First-principles data

At the r2SCAN meta-GGA level, intermetallic CaLaY2 (space group #166) shows a bulk modulus of 29 GPa.
At the r2SCAN meta-GGA level, MgW2C3 (space group P63/mmc) shows a bulk modulus of 259 GPa.
According to r2SCAN meta-GGA, Rh2O3(II) has a bulk modulus of 263 GPa.
At the r2SCAN+rVV10 level, Hg2AuAlTe4 (mercury gold aluminum telluride) (space group #121) shows a bulk modulus of 49 GPa.
At the r2SCAN+rVV10 level, Li2MgSe2 (lithium magnesium selenide) (space group #164) shows a bulk modulus of 49 GPa.
At the r2SCAN+rVV10 level, ZnGa2GeAs4 (space group I-42m) shows a bulk modulus of 74 GPa.
At the r2SCAN meta-GGA level, LiPd3H4 (lithium palladium hydride) (space group #221) shows a bulk modulus of 152 GPa.
At the r2SCAN+rVV10 level, La8Mg2P3S6 (space group #10) shows a bulk modulus of 83 GPa.
At the r2SCAN meta-GGA level, HfB2O5 (space group #4) shows a bulk modulus of 191 GPa. In experiments on HfB2O5 (P21/c), the bulk modulus is 223 GPa (single crystal, synchrotron single-crystal X-ray diffraction in a diamond anvil cell).
According to r2SCAN+rVV10, InPo (space group Pm-3m) has a bulk modulus of 43 GPa.
According to DFT (PBEsol), K2HfTe2Cl (space group #164) has a bulk modulus of 32 GPa.
According to r2SCAN+rVV10, Cs3InBiAs (cesium indium bismuth arsenide) (space group #46) has a bulk modulus of 13 GPa.
At the r2SCAN meta-GGA level, CoGe (cobalt germanide) (space group #62) shows a bulk modulus of 149 GPa.
At the r2SCAN meta-GGA level, MgAlSiP3 (space group C222) shows a bulk modulus of 83 GPa.
According to DFT (PBEsol), Nb3Bi (space group Pm-3n) has a bulk modulus of 174 GPa.
At the r2SCAN meta-GGA level, CrMoN4 (chromium molybdenum nitride) (space group #187) shows a bulk modulus of 268 GPa.
According to r2SCAN+U, HgNiAsO4 (space group #2) has a bulk modulus of 49 GPa.
According to r2SCAN meta-GGA, rhombohedral perovskite HgTiO3 (space group #167) has a bulk modulus of 205 GPa.
At the r2SCAN meta-GGA level, Hf2Ti2N5 (hafnium titanium nitride) (space group #63) shows a bulk modulus of 251 GPa.
At the r2SCAN meta-GGA level, Zr2(BO4)(PO4) (space group #119) shows a bulk modulus of 223 GPa.
At the r2SCAN+rVV10 level, Tl3AlSi2Te6 (space group #163) shows a bulk modulus of 32 GPa.
According to r2SCAN meta-GGA, HfTi3N (hafnium titanium nitride) (space group #31) has a bulk modulus of 143 GPa.
At the r2SCAN+rVV10 level, Na3LiFeH6 (sodium lithium iron hydride) (space group #167) shows a bulk modulus of 40 GPa.
At the r2SCAN meta-GGA level, Ga2GeAs (space group #115) shows a bulk modulus of 63 GPa.